1. Hf6TiC7 [No. 166], neutral interstitial C, calculated in a cell of 42 atoms: HSE06 density of states within about 0.4 eV of the Fermi level 0.122 states/eV per atom
2. Ti6GeSi2 [No. 157], neutral Ti vacancy (4-fold site), vs. pure elements, 54 atoms/cell: PBEsol formation energy 2.53 eV
3. Mg2GeO4 [Fd-3m], Br substituting for O, 1 in 32: HSE06 lattice constant a 8.343 Å, mean distance from the doped site to its nearest neighbour 2.474 Å, change in volume per atom 3.512 %
4. monoclinic digallium trisulfide [No. 9]: r²SCAN lattice constant a 11.24 Å, lattice constant b 6.449 Å, lattice constant c 7.056 Å; vs experimental value: a = 11.121, b = 6.409, c = 7.012 Å (powder, synchrotron X-ray diffraction, on the paper's own axes)
5. Sc3Pd2 [R-3], Lu substituting for Sc (10-fold site), 1 in 18: PET-OMat-S (machine-learned potential) substitution energy -0.07 eV
6. A15 triniobium germanide: LDA density of states within about 0.4 eV of the Fermi level 1.125 states/eV per atom
7. LaAu2ZnGa [I-4m2]: PET-OMat-S (machine-learned potential) (remark: doubtful: it relaxed to a cell whose proportions differ from the given one's by over 8%) elastic constant C44 25.91 GPa, Poisson's ratio (Hill average) 0.415, longitudinal speed of sound in a polycrystal 3.164 km/s, transverse speed of sound in a polycrystal 1.206 km/s, elastic Debye temperature 146.4 K
8. MgCd5Se4Te2 [P3m1], Cl substituting for Se (site 3 of 4), 1 in 12: OFR2 (remark: doubtful: it includes the strain energy of another functional's geometry) substitution energy 0.62 eV
9. KHfO3 [No. 12]: PBEsol bulk modulus 110 GPa
10. Ca2CrTaO6 [No. 12]: SOGGA11 (remark: not the ground state) largest spin moment on one atom 2.670 μB
11. Cs2NbSeCl5 [No. 107], S-for-Se substitution, sublattice concentration 1/4: MS0 (remark: doubtful: it includes the strain energy of another functional's geometry) substitution energy -0.41 eV
12. Fe9AlGa2 [Immm]: LDA computed band gap 0.00 eV
13. Ir3Zn7 (010) surface [No. 12], d_slab = 7.7 Å: r²SCAN work function 4.50 eV
14. AgZnGa [No. 107]: PET-OMAD-S (machine-learned potential) volume 16.0 Å³ per atom
15. Pd2NiTe2 [No. 72]: r²SCAN volume 18.7 Å³ per atom
16. Y3Co2Ni (110) surface [No. 123], d_slab = 7.0 Å: HSE12s density of states within about 0.2 eV of the Fermi level 0.803 states/eV per atom, spin polarisation near the Fermi level -15.30 %, largest spin moment on one atom 1.851 μB
17. CsMg4P2As [P4/mmm], Ge substituting for As, 1 in 4: r²SCAN substitution energy 2.15 eV
18. Ir2PtGe4 (001) surface [No. 12], d_slab = 11.3 Å: r²SCAN work function 4.74 eV
19. ScTi4Rh5 [No. 123]: optB88-vdW density of states within about 0.4 eV of the Fermi level 1.112 states/eV per atom
20. SrZnOTe (11-20) surface [No. 186], d_slab = 8.3 Å: r2SCAN+D4 surface energy 0.57 J/m²
21. Mg6Ir2Ag [P-3m1]: PBEsol bulk modulus 86 GPa
22. Sn4S3SeTe4 [No. 8], neutral Sn vacancy (site 3 of 3), calculated in a cell of 48 atoms: LDA density of states within about 0.4 eV of the Fermi level 0.380 states/eV per atom
23. Sr2HgPBi [No. 11], neutral Sr vacancy (3-fold site), vs. pure elements, 30 atoms/cell: MACE-MPA-0 (machine-learned potential) formation energy 3.35 eV
24. PdBr3 [No. 12], sheet, 2L: optB88-vdW (remark: doubtful: the cells may differ in a second way, such as a distortion that only some of them made, so their differences needn't come from the stated change) density of states within about 0.2 eV of the Fermi level 1.065 states/eV per atom
25. LiHg11Se6Te6 [P1], middle pair: HSE06 computed gap between filled and empty levels 0.000 eV
26. Ba2MgAu6Si [No. 166]: r²SCAN volume 24.5 Å³ per atom
27. MgY2Sc [P4mm], (110) surface, 14.9 Å film: r2SCAN+D3(BJ)-ATM computed band gap 0.00 eV
28. Au3TaSe4 [P-43m], Cd substituting for Au, 1 in 12: HSE06 computed widest gap near the Fermi level 0.982 eV, computed gap between filled and empty levels 0.000 eV
29. In3Ga3As2Sb4 [No. 156], Cd-for-In substitution (site 1 of 3), sublattice concentration 1/9: r²SCAN lattice constant a 4.339 Å, lattice constant c 21.84 Å, mean distance from the doped site to its 4 nearest neighbours 2.755 Å, change in volume per atom -0.552 %
30. IrPtGe2 [No. 11]: BEEF-vdW (remark: doubtful: it includes the strain energy of another functional's geometry) formation energy -0.36 eV per atom
31. rock-salt SnSe [Fm-3m], Re substituting for Sn, 1 in 16: vdW-DF2 (remark: doubtful: the moment doesn't fit the electron count, so bands are partly filled on this k-mesh) net spin moment of the cell 4.335 μB, largest spin moment on one atom 2.617 μB
32. V4Cr3 [No. 8]: MS-PBEl computed band gap 0.00 eV